Computed values

DFT-PBEsol run on Y₂GeSi₂ (Immm) finished: cell volume per atom = 20.0 Å³ per atom
DFT-PBEsol run on Ca₄Mn₄Sn₃Ge (I4mm), lattice fixed to that of Sr₄Mn₄Sn₃Ge finished: mean nearest-neighbor separation = 2.850 Å, average distance from the Ca site to the atoms in its nearest-neighbour shell = 3.504 Å
r²SCAN+D3(BJ)-ATM run on CaCdSi (P4/nmm) finished: cell volume per atom = 22.8 Å³ per atom
DFT-r2SCAN run on Na₂CdSnS₄ (I-4) finished: computed band gap Eg = 2.45 eV
DFT (LDA) run on SrAg2SiS3Se (P1) finished: directionally averaged hole effective mass (harmonic mean) = 0.351 mₑ
MACE-MPA-0 (machine-learned potential) run on Mn₆N (P-31m) finished: lowest zone-centre optic mode frequency (negative when imaginary) = 123.3 cm⁻¹
DFT-r2SCAN run on BaScCu₂Si₂ (P-3m1) finished: cell volume per atom = 20.0 Å³ per atom
PBEsol+DMFT run on L12 CrPd3 (Pm-3m), -1% uniaxial strain along [001] finished: maximum long-time d-shell magnetic moment in the paramagnetic phase = 4.278 Bohr magnetons, largest instantaneous d-electron local moment = 4.375 Bohr magnetons
DFT-HSE06 run on Hf₄Au₄InGa₃ (P-43m), at 3 gigapascals finished: cell volume per atom = 20.3 Å³ per atom
DFT-r2SCAN run on C (Fd-3m), -1.5% strain applied along the [110] axis finished: ΔE vs. the undeformed cell = 5.041 meV per atom, uniaxial stress (tension positive) = -18.70 GPa
CHGNet 0.3.0 (machine-learned potential) run on VFe₃ (Pm-3m) (remark: without LO-TO splitting) finished: highest-frequency Γ mode without LO–TO splitting = 258 cm⁻¹
DFT-HSE06 run on Nb₅Mo₃ (Pmm2) finished: ΔHf = -0.09 eV/atom
DFT-r2SCAN run on LiVOsSn (F-43m) finished: cell volume per atom = 14.8 Å³ per atom
rigid-ion Morse (force field) run on Li₂BaTiO₄ (I-42m) finished: cell volume per atom = 13.4 Å³ per atom
DFT-r2SCAN run on CdZn₂SeTe₂ (P3m1) (remark: without LO-TO splitting) finished: highest-frequency Γ mode without LO–TO splitting = 215 cm⁻¹
r²SCAN+D3(BJ) run on Ca2CdIBr5 (Cm), +2.4% uniaxial strain along [010] finished: cell volume per atom = 33.0 Å³ per atom
BEEF-vdW run on SrAl2Te4 (I422) finished: ΔHf = -0.85 eV/atom
PET-OMAD-S (machine-learned potential) run on ZnHgSeTe (P3m1) finished: Voigt–Reuss–Hill shear modulus = 16.37 GPa, Hill Young's modulus EH = 44.10 GPa, Voigt-Reuss-Hill Poisson ratio ν_VRH = 0.347, polycrystalline P-wave velocity = 3.173 km/s, transverse elastic wave velocity in the polycrystal = 1.537 km/s, Debye temperature ΘD from the average sound velocity = 168.7 K
DFT-r2SCAN run on CaAuZn₂Sn (I4mm) finished: basal-plane resistivity due to electron-phonon scattering at 300 K = 22.66 μΩ-cm, phonon contribution to the c-axis resistivity at 300 K = 15.98 μΩ-cm, e-ph coupling constant = 0.632, conduction-electron mean free path at 300 K = 6.423 nm
DFT-PBEsol run on NaSc2NbO6 (R3) finished: static εr = 18.8
EAM (force field) run on Mo₄W₅ (P-3m1), +1.5% shear deformation between [1-100] and [0001] finished: lowest zone-centre optic mode frequency (negative when imaginary) = 114.1 cm⁻¹
DFT-r2SCAN run on Li2GeO3 (Cc) finished: computed smallest valence-to-conduction band gap at the same k-point = 4.285 eV [measured: Li2GeO3 (Cmc21): optical gap 6.0 eV]
DFT-r2SCAN run on rock-salt SrS (Fm-3m), +0.8% uniaxial strain along [111] finished: cell length a = 6.054 Å, D_calc = 3.583 g/cm^3, mean nearest-neighbor separation = 3.027 Å, shortest S nearest-neighbour distance = 3.027 Å, longest S–X distance (X = first-shell neighbor) = 3.027 Å, avg. transverse strain εT = -0.217 % [measured: unstrained SrS (Fm-3m): a = 6.02 Å (298 K); unstrained SrS (cubic, Fm-3m): density 3.7 g/cm³ (288 K)]
HISS run on Y₂Mn₂CSi₂ (C2/m), at 1.5 gigapascals (remark: doubtful) finished: cell volume per atom = 17.4 Å³ per atom